DFT results

Formula & Space group & Case & Theory & Remark & Result & experiment \\
\hline
ZnGa2Se4 & P-42m & - & PET-OMAD-S (machine-learned potential) & - & κ_l,avg (300 K) 8.644 W/(m·K); 300 K lattice thermal conductivity (LTC) transverse to the c axis 9.489 W/(m·K); c-axis lattice thermal conductivity at 300 K 6.954 W/(m·K); direction-averaged lattice contribution to the thermal conductivity at 300 K with every element isotopically pure 8.976 W/(m·K) & - \\
RbBaAs & P4/nmm & with the lattice vectors of RbBaSb & DD-r²SCANH & - & calculated min. direct gap 1.459 eV & - \\
In₄N₃As & P3m1 & [0001] axis strained uniaxially by -2.4% & PET-OMat-S (machine-learned potential) & without LO-TO splitting & highest Γ-point phonon frequency 515 cm⁻¹ & - \\
Al₆As₅Sb & C222 & external pressure of 3 GPa & TASK & - & calculated min. direct gap 2.130 eV & - \\
Tl₂AsBi & I-42d & - & PET-OMAD-S (machine-learned potential) & - & bulk modulus B 38 GPa & - \\
CdZn₃O₄ & R3m & biaxially strained by -0.8% in the (11-20) plane & HSE06 & - & volume per atom 12.8 A^3/atom & - \\
CoAuNi & I4mm & - & PBEsol & - & formation energy per atom 0.14 eV atom⁻¹ & - \\
inverse perovskite Sr₃PbO & - & biaxially strained by -1% in the (110) plane & HISS+SOC & doubtful: the k-points may have missed a band edge, or a crossing of bands & calculated min. direct gap 0.156 eV & - \\
CaMn₂P₂ & P2₁/m & - & PET-OMat-S (machine-learned potential) & - & formation energy per atom -0.70 eV atom⁻¹ & - \\
Tl₂MoO₂S₂ & C2/c & with the lattice vectors of K₂MoO₂S₂ & HSE06 & without LO-TO splitting & highest Γ-point phonon frequency 891 cm⁻¹ & - \\
CaAgSeCl & R-3m & biaxially strained by +3% in the (0001) plane & HSE06+D3 & - & a-axis length 4.401 Å; length of lattice vector c 35.41 Å; ρ 4.402 g/cm^3; ⟨d_NN⟩ 2.761 Å; shortest bond length from Se to its first coordination sphere 2.719 Å; d_max from Se to its first coordination shell 3.002 Å & - \\
Mg₂In & I4/mmm & - & rSCAN & - & volume per atom 22.7 A^3/atom & - \\
YAgSSe & Cmm2 & [010] axis strained uniaxially by +0.75% & HSE06 & - & calculated bandgap energy 1.85 eV & - \\
Ir₂PtCu₂Al₃ & Cmm2 & - & vdW-DF3-opt2 & - & volume per atom 13.7 A^3/atom & - \\
MgZn₅O₆ & C222 & - & r2SCAN & - & volume per atom 11.8 A^3/atom & - \\
HgAlSBr & Cm & - & PBEsol & doubtful & CBM effective mass 0.31 m0 & - \\
GaAl₃As₃Sb & P3m1 & - & PET-MAD-S 1.6 (machine-learned potential) & without LO-TO splitting & highest Γ-point phonon frequency 374 cm⁻¹ & - \\
BeZnSi₂Sb₂P₂ & C2 & - & AK13 & - & CBM effective mass 0.51 m0 & - \\
K₄CdAs₂ & R-3m & - & r2SCAN & - & volume per atom 38.4 A^3/atom & volume 38.42 Å³/atom (diffraction) \\
Mg₃Cu₃Ge & R-3m & - & PBEsol & - & DOS within ~0.2 eV of E_F 0.332 states/eV per atom & - \\
ZrS₂ & R-3m & biaxially strained by +1.5% in the (0001) plane & LDA & - & calculated min. direct gap 1.331 eV & - \\
ScTi & P-6m2 & SL with (m, n) = (3, 3) & r2SCAN & doubtful & volume per atom 20.7 A^3/atom & - \\
Mg4SnSb & P4/mmm & - & PBEsol & - & a-axis length 4.776 Å; length of lattice vector c 6.848 Å; ρ 3.590 g/cm^3; ⟨d_NN⟩ 2.917 Å & - \\
LaSc₂Ga₃ & P4/mmm & biaxially strained by +1.6% in the (001) plane & r²SCAN+D3(BJ)-ATM & - & DOS within ~0.2 eV of E_F 0.464 states/eV per atom; total energy per atom referenced to zero strain 3.588 meV per atom; average of the two in-plane principal stresses (tension taken as positive) 1.642 GPa & - \\